{"formula": "wurtzite GaN", "sg": "P63mc", "xc": "SCAN", "V/N [Å3/atom]": 12, "expt.": "volume = 11.52 Å³/atom (diffraction)"}
{"formula": "AsBrCaTi", "sg": "#25", "xc": "GGA-PBE", "net spin moment [μ_B/atom]": 0.5}